Calculated properties

cubic boron monoarsenide, +1.5% biaxial strain parallel to (001); PET-OMat-S (machine-learned potential); average volume per atom: 14.3 Å3/atom [measured: unstrained BAs (F-43m): volume = 13.63 Å³/atom (diffraction)]
ThCr2Si2-type SrCo2Si2; DFT-LDA; theoretical bandgap energy: 0.00 eV